DFT results

crystal; symmetry; system; experiment; theory; remark; result
As2S2Se; R-3m, rhombohedral; -; -; HSEsol; -; "calculated smallest direct gap 1.268 eV; hole eff. mass (directional harmonic avg.) 0.436 m_e"
ordered Si0.2Ge0.8; R-3m, rhombohedral; under 3 GPa pressure; Si0.2Ge0.8 (hexagonal (lonsdaleite, 2H) random alloy, P63/mmc): band gap 0.57 eV (nanostructure, 4 K, photoluminescence); evGW0@r²SCAN; -; calculated smallest direct gap 1.215 eV
ordered Sr0.5Ca0.5SO4; R-3, rhombohedral; -; -; r²SCAN+rVV10; -; calculated smallest direct gap 6.872 eV
zircon-type LuVO4; I41/amd; +1% uniaxial strain along [110]; unstrained LuVO4 (I41/amd): band gap 3.76 eV (optical absorption); DFT (r2SCAN); -; calculated smallest direct gap 3.289 eV
Cs4ZnCdSb2H2; Pm; -0.5% uniaxial strain along [001]; -; hybrid DFT (HSE06); -; calculated smallest direct gap 1.927 eV
InAl5NAs5; P3m1, trigonal; -; -; M05-2X; -; calculated smallest direct gap 2.054 eV
Ag4SeF2; I4/mmm, tetragonal; same cell size and shape as Ag4SF2; -; revPBE0; -; calculated smallest direct gap 4.011 eV
BaBiSe2F; P4/nmm, tetragonal; +1.5% axial strain in the [110] direction; -; GW (G₀W₀@r²SCAN); -; calculated smallest direct gap 1.127 eV
CsRbCaFeH6; P3m1; -; -; hybrid DFT (HSE06); -; "calculated smallest direct gap 2.267 eV; Hill-averaged shear modulus GH 10.85 GPa; Young's modulus (Voigt–Reuss–Hill average) 26.79 GPa; C11 28.25 GPa; C12 9.55 GPa; C13 1.42 GPa"
SiH4; C2/c; at 8 GPa; -; HSE06+D3; -; "calculated smallest direct gap 6.202 eV; median photon energy of the optical transitions 9.411 eV"
Sr4Bi2Se; I4/mmm, tetragonal; -; -; DFT (r2SCAN); -; calculated smallest direct gap 0.602 eV
Ir2SbAsS2; P2_1, monoclinic; +6.75% [100]/[010] shear strain; -; DSH; -; calculated smallest direct gap 2.143 eV
C5FeO5; C2/c, monoclinic; -; -; HSE06+D3; -; calculated smallest direct gap 4.939 eV
Se2S; P21; -3.6% biaxial strain in the (001) plane, other dimensions held; -; rev-vdW-DF2; doubtful: it relaxed to a cell whose proportions differ from the given one's by over 8%; calculated smallest direct gap 1.197 eV
Mg2V2O7; P-1; +1.5% biaxial strain in the (001) plane; -; M06-SX; -; calculated smallest direct gap 5.164 eV
ordered Zn0.6Cd0.4S0.4Te0.6; Cm, monoclinic; -; -; hybrid DFT (HSE06); -; calculated smallest direct gap 1.504 eV
C20H16Br2; P-1, triclinic; (001) in-plane biaxial strain of +1.5%; -; r²SCAN+D3(BJ); -; calculated smallest direct gap 3.413 eV
Sc6S2Se2Te5; C2/m, monoclinic; under 1.5 GPa pressure; -; HSE06+D3; -; calculated smallest direct gap 1.344 eV
Au2HgSnS2Te2; Fmm2, orthorhombic; -; -; hybrid DFT (HSE06); -; calculated smallest direct gap 0.247 eV
AgYF4; P4/mmm, tetragonal; same cell size and shape as AgSbF4; -; RS-DDH; -; "calculated smallest direct gap 6.635 eV; median photon energy of the optical transitions 15.88 eV"
Mg4CdHgS6; P2/m, monoclinic; -; -; TASK; -; calculated smallest direct gap 2.139 eV
Ga2Se2Te; I4_1md, tetragonal; (100) in-plane biaxial strain of +0.5%; -; hybrid DFT (HSE06); -; "calculated smallest direct gap 2.636 eV; hole eff. mass (directional harmonic avg.) 0.501 m_e; strain energy per atom 0.133 meV per atom; mean in-plane stress σ∥ (positive = tensile) 0.265 GPa"
NiPbCl6; R-3, rhombohedral; -; -; SCAN; -; calculated smallest direct gap 0.771 eV
Y2ScInO6; R-3; -; -; B1WC; -; "calculated smallest direct gap 5.794 eV; median photon energy of the optical transitions 9.723 eV"
Ba3Mg2Cu2Sb4; P-3m1, trigonal; -; -; PBE0; -; calculated smallest direct gap 1.895 eV
ordered ScTa0.5Nb0.5O4; P2, monoclinic; same cell size and shape as Lu2TaNbO8; -; DFT (PBEsol); -; calculated smallest direct gap 3.418 eV
ordered Mg0.5Zn0.5GaAlO4; Imm2, orthorhombic; -; -; hybrid DFT (HSE06); -; "calculated smallest direct gap 5.476 eV; median photon energy of the optical transitions 13.57 eV"
K3BSb2; C2/c, monoclinic; same cell size and shape as K3BAs2; -; HSE12; -; calculated smallest direct gap 2.111 eV
Ca3V2O8; C2/m; -2.25% uniaxial strain along [010], other dimensions held; unstrained Ca3V2O8 (R3c): band gap 3.55 eV (powder, UV-vis diffuse reflectance); evGW@r²SCAN; -; calculated smallest direct gap 7.209 eV
C10H10Br6IN2P; C2/m, monoclinic; under 2 GPa pressure; -; HSE06+D3; -; calculated smallest direct gap 1.541 eV
CaSnCl6; P312, trigonal; -; -; hybrid DFT (HSE06); -; calculated smallest direct gap 3.955 eV
Lu2Si2O7; Fd-3m, cubic; -; Lu2Si2O7 (C2/m): optical gap 7.15 eV (10 K, exciton peak in synchrotron VUV luminescence excitation); optPBE-vdW; -; calculated smallest direct gap 5.398 eV